Bulk modulus: calculated and measured

### CaCu2Si2 (I4/mmm)
| source | value | notes |
|---|---|---|
| PBEsol | 102.1 GPa | calculated |
| PET-OMAD-S (machine-learned potential) | 96.1 GPa | calculated |
| r2SCAN+rVV10 | 104 GPa | calculated |
| r2SCAN | 101 GPa | calculated |
| measured | 93 GPa | - |

### DyMnO3 (Pnma)
| source | value | notes |
|---|---|---|
| r2SCAN+U | 177 GPa | calculated |
| measured | 170 GPa | orthorhombic perovskite, 300 K, synchrotron powder XRD in diamond anvil cell |

### half-Heusler TiNiSn (F-43m)
| source | value | notes |
|---|---|---|
| PBE | 124.7 GPa | calculated |
| LDA | 150 GPa | calculated |
| PBEsol | 138.2 GPa | calculated |
| HSE06 | 141 GPa | calculated |
| PBE0 | 143 GPa | calculated |
| measured | 124.9 GPa | - |

### MnGe (P213)
| source | value | notes |
|---|---|---|
| r2SCAN | 78 GPa | calculated |
| PBEsol | 142 GPa | calculated |
| measured | 106 GPa | cubic B20, powder, neutron diffraction under pressure |

### Zn4B6O13 (I-43m)
| source | value | notes |
|---|---|---|
| r2SCAN+rVV10 | 205 GPa | calculated |
| the RPA on the bulk modulus (on r2SCAN's orbitals) | 201 GPa | calculated |
| PBEsol | 194 GPa | calculated |
| HSE06 | 200 GPa | calculated |
| r2SCAN | 201 GPa | calculated |
| measured | 196 GPa | from ultrasonic elastic constants |

### dhcp Pr (P63/mmc)
| source | value | notes |
|---|---|---|
| r2SCAN | 31.5 GPa | calculated |
| measured | 28.9 GPa | α, double close-packed hexagonal, 300 K |
| measured | 28.8 GPa | hexagonal |
| measured | 30.6 GPa | - |
| measured | 29 GPa | polycrystal, 298 K |

### Mo3Co3N (Fd-3m)
| source | value | notes |
|---|---|---|
| r2SCAN+rVV10 | 264 GPa | calculated |
| r2SCAN | 257 GPa | calculated |
| measured | 350 GPa | powder, X-ray diffraction in a diamond anvil cell |

### MnBr2 (P-3m1)
| source | value | notes |
|---|---|---|
| r2SCAN+U+rVV10 | 22 GPa | calculated |
| measured | 18.7 GPa | - |

### NaCl-type NdN
| source | value | notes |
|---|---|---|
| PBE | 138 GPa | calculated |
| r2SCAN | 147 GPa | calculated |
| measured | 146 GPa | high-pressure powder X-ray diffraction |

### villiaumite (NaF)
| source | value | notes |
|---|---|---|
| PBEsol | 49.59 GPa | calculated |
| r2SCAN | 55 GPa | calculated |
| HSE06 | 49.5 GPa | calculated |
| LDA | 61.54 GPa | calculated |
| r2SCAN, Reuss's bound at 300 K | 47.5 GPa | calculated |
| measured | 48.5 GPa | single crystal, 300 K, from measured single-crystal elastic constants |
| measured | 46.5 GPa | rocksalt, 293 K |
| measured | 48.3 GPa | 298 K, ultrasonic pulse superposition |

### Mg3Si4O10(OH)2 (P-1)
| source | value | notes |
|---|---|---|
| r2SCAN+rVV10 | 58 GPa | calculated |
| measured | 35.5 GPa | talc, isothermal, Birch-Murnaghan fit, in situ P-V-T diffraction |

### orthorhombic Sb2S3
| source | value | notes |
|---|---|---|
| PBE | 15.9 GPa | calculated |
| rev-vdW-DF2, Reuss's bound, as under hydrostatic pressure | 27.3 GPa | calculated |
| PBEsol | 30.1 GPa | calculated |
| optB88-vdW, Reuss's bound, as under hydrostatic pressure | 25.9 GPa | calculated |
| LDA | 37.9 GPa | calculated |
| measured | 27.2 GPa | 300 K, synchrotron powder XRD |

### orthorhombic black P
| source | value | notes |
|---|---|---|
| r2SCAN | 29 GPa | calculated |
| measured | 30 GPa | black |
| measured | 30.4 GPa | black, 298 K, isothermal |
| measured | 29.8 GPa | A17 orthorhombic, 300 K, high-pressure powder XRD in diamond anvil cell |

### CeSb (Fm-3m)
| source | value | notes |
|---|---|---|
| r2SCAN | 52 GPa | calculated |
| r2SCAN+rVV10 | 52.3 GPa | calculated |
| measured | 71.5 GPa | powder, high-pressure X-ray diffraction |

### skutterudite CoAs3 (Im-3)
| source | value | notes |
|---|---|---|
| r2SCAN | 124 GPa | calculated |
| PBEsol | 130 GPa | calculated |
| PBE | 114 GPa | calculated |
| LDA | 138 GPa | calculated |
| PBE0 | 126 GPa | calculated |
| measured | 101 GPa | skutterudite |

### UAsS (P4/nmm)
| source | value | notes |
|---|---|---|
| PET-OMat-S (machine-learned potential) | 90.74 GPa | calculated |
| PBEsol | 110.8 GPa | calculated |
| r2SCAN | 86.1 GPa | calculated |
| MACE-MPA-0 (machine-learned potential) | 94.69 GPa | calculated |
| measured | 105 GPa | high-pressure energy-dispersive X-ray diffraction |